Computed values

Task: estimate the DFT (PBEsol) result for ordered W2Ga0.5Al0.5C (P-6m2) (-0.5% [0001] uniaxial strain).
Answer: DOS within ~0.2 eV of E_F 0.547 states/eV per atom, total energy per atom referenced to zero strain 0.215 meV/atom and uniaxial stress σ (positive in tension) -0.959 GPa

Q: What does DFT-LDA give for ordered Mg0.4Zn0.6S0.8Se0.2 (R3m)?
A: The effective mass of electrons is 0.16 m0.

Task: estimate the PET-MAD-S 1.6 (machine-learned potential) result for BaSnN3 (Pm-3m) (at p = 3 GPa).
Answer: lowest ω_opt(Γ) (< 0 if imaginary) 131.8 cm^-1

Task: estimate the PBE0@PBE result for yttrium niobate (P21/c).
Answer: computed band gap E_g 4.79 eV
In experiments on YNbO4 (monoclinic fergusonite, C2/c), the band gap is 4.55 eV (powder, UV-vis diffuse reflectance).

Q: What does PBEsol+SOC give for a sheet of SnGeSe2 (+1% biaxial strain in its plane)?
A: The orientationally averaged effective hole mass (harmonic average) is 0.170 m0.

Task: estimate the GW (G₀W₀@PBEsol) result for SnSi3C4 (P3m1) (+0.75% biaxial strain in the (0001) plane).
Answer: computed band gap E_g 1.83 eV

Q: What does DFT (PBE) give for AgAu7 (Fm-3m)?
A: The mean atomic volume is 17.9 Å³/atom.

Task: estimate the DFT-LDA result for Ge2Ga2Te5 (P-3m1).
Answer: lowest ω_opt(Γ) (< 0 if imaginary) -45.98 cm^-1

Q: What does PBE0 give for Pb2SnHfO6 (P4/mmm)?
A: The computed lowest direct bandgap is 4.320 eV.

Task: estimate the SCAN result for ordered In0.5Al0.5P0.5As0.5 (Pmm2) (at p = 1 GPa).
Answer: mean atomic volume 23.7 Å³/atom

Q: What does GW (G₀W₀@PBEsol) give for ordered Sc0.5Al0.5N (P3m1)?
A: The computed band gap E_g is 4.28 eV.

Q: What does DFT-LDA give for Ga3AlN2AsP (Cm) (+1.5% biaxial strain in (010), no Poisson relaxation)?
A: The mean nearest-neighbour distance is 2.088 Å, the shortest N–neighbor distance in the first coordination shell is 1.956 Å and the largest N–ligand distance in the first coordination shell is 2.067 Å.

Q: What does optB88-vdW give for rhombohedral graphite (C) (R-3m) (started as C2/m)?
A: The compression modulus is 166 GPa.
In experiments on C (diamond, Fd-3m), the bulk modulus is 443 GPa.

Task: estimate the DFT (PBE) result for ordered Ge0.2Si0.8C (I-4m2) (keeping the SnSi4C5 lattice).
Answer: mean nearest-neighbour distance 1.948 Å and mean Ge-site bond distance (CN = 4) 2.012 Å

Task: estimate the r2SCAN meta-GGA result for Cd7SeSTe5 (Cm).
Answer: orientationally averaged effective hole mass (harmonic average) 0.221 m0

Task: estimate the DFT (PBEsol) result for Pb2ZrSnO6 (P4/mmm).
Answer: mean atomic volume 13.9 Å³/atom

Task: estimate the SevenNet-0 (machine-learned potential) result for Li3TaNb2O9 (Cmmm).
Answer: mean atomic volume 12.7 Å³/atom

Q: What does PET-MAD-S 1.6 (machine-learned potential) give for Pb2MgSn2Te5 (P4mm)?
A: The lowest ω_opt(Γ) (< 0 if imaginary) is -41.66 cm^-1.

Task: estimate the DFT-LDA result for Nb3MoS8 (P-6m2).
Answer: net magnetization 0.00 Bohr magnetons per atom

Task: estimate the r2SCAN meta-GGA result for TiZn2 (Fd-3m) (remark: without LO-TO splitting).
Answer: ω_max(Γ) 324 cm^-1

Task: estimate the DFT (PBE) result for PdTeSe (P21/c) (+1.6% [001] uniaxial strain).
Answer: DOS within ~0.4 eV of E_F 0.576 states/eV per atom, total energy per atom referenced to zero strain 0.475 meV/atom and uniaxial stress σ (positive in tension) 0.384 GPa

Q: What does DFT (PBEsol) give for alpha-quartz silica (ε_biax = +3.6% in the (0001) plane)?
A: The static dielectric constant is 4.5.
Measurements on unstrained SiO2 (quartz, P3121) find a static permittivity of 4.5 (approximate).

Q: What does DFT-LDA give for Ba2SrTi3O9 (Pm)?
A: The effective mass of electrons is 0.78 m0.

Q: What does DFT-LDA give for Y6ScInN8 (C2/m) (-2.4% uniaxial strain along [001])?
A: The largest N–ligand distance in the first coordination shell is 2.414 Å and the average transverse strain is 0.588 %.